Calculated properties

LDA run on ThGa in Cmcm finished: atomic volume = 24 Å3/atom [experiment: ThGa (Pnma): volume = 25.58 Å³/atom (diffraction)]
LDA run on Ge₃Si in Pmn2₁ finished: atomic volume = 21 Å3/atom
GGA-PBE run on TiVMoN₃ in P3m1, at 1.5 GPa finished: atomic volume = 9 Å3/atom
r²SCAN run on vacancy-ordered double perovskite rubidium hexabromostannate(IV), -0.75% biaxial strain in the (001) plane finished: atomic volume = 34 Å3/atom
GGA-PBEsol run on KAu₄In₆ in P6̄m2 finished: atomic volume = 23 Å3/atom [experiment: volume = 22.70 Å³/atom (293 K, diffraction)]
SevenNet-l3i5 (machine-learned potential) run on ScAlSiO in R3̄m finished: atomic volume = 16 Å3/atom
GGA-PBEsol run on La₃Tl in Pm3̄m, -2.4% biaxial strain in the (001) plane finished: atomic volume = 30 Å3/atom [experiment: unstrained La3Tl (Pm-3m): volume = 33.75 Å³/atom (diffraction)]
r²SCAN run on TaNb₃N₄ in R3̄m finished: atomic volume = 11 Å3/atom
PBE+D3(BJ) run on ReVS₄ in P6̄m2 finished: atomic volume = 16 Å3/atom
PBE+D3 run on LiAsSe2 in Cc finished: atomic volume = 21 Å3/atom [experiment: volume = 21.74 Å³/atom (100 K, diffraction)]
LDA run on TaPtAs₂Cl₂ in Pm finished: atomic volume = 20 Å3/atom
GGA-PBEsol run on white tin (elemental tin), at 3 GPa finished: atomic volume = 26 Å3/atom [experiment: Sn (I41/amd) at ambient pressure: volume = 27.06 Å³/atom (298 K, diffraction)]
GGA-PBEsol run on gallium sesquiselenide in R3̄c, at 1 GPa finished: atomic volume = 21 Å3/atom [experiment: Ga2Se3 (Cc) at ambient pressure: volume = 24.56 Å³/atom (diffraction)]
PBEsol+D3 run on In₂AsSb in P3m1 finished: atomic volume = 31 Å3/atom
rSCAN run on Na₂Pt in P6₃/mmc finished: atomic volume = 21 Å3/atom
PET-MAD-S 1.6+D3(BJ) (machine-learned potential) run on CaHgF₂I₂ in R3̄m finished: atomic volume = 33 Å3/atom
LDA run on CuInI₄ in P2/m, at 1.5 GPa finished: atomic volume = 29 Å3/atom
non-SCC DFTB (tight binding) run on silicon(IV) oxide in Ima2 finished: atomic volume = 17 Å3/atom [experiment: SiO2 (P3221): volume = 12.57 Å³/atom (diffraction)]
GGA-PBEsol run on barium dioxide in Cmcm finished: atomic volume = 21 Å3/atom [experiment: BaO2 (I4/mmm): volume = 16.33 Å³/atom (diffraction)]
MACE-MPA-0 (machine-learned potential) run on KLaHfTiO6 in F-43m finished: atomic volume = 13 Å3/atom
r²SCAN run on hafnium germanate in P4̄2₁m finished: atomic volume = 11 Å3/atom [experiment: HfGeO4 (I41/a): volume = 10.34 Å³/atom (diffraction)]
WC run on PdNiSi₂ in P2₁/m, +1.5% biaxial strain in the (001) plane finished: atomic volume = 14 Å3/atom
PBE+D3(BJ) run on α-tin(II) oxide in P4/nmm, +1% biaxial strain in the (001) plane finished: atomic volume = 18 Å3/atom [experiment: unstrained SnO (P4/nmm): volume = 17.46 Å³/atom (diffraction)]
GGA-PBE run on Ru2PtNi in P4/mmm, -1.2% uniaxial strain along [100] finished: atomic volume = 14 Å3/atom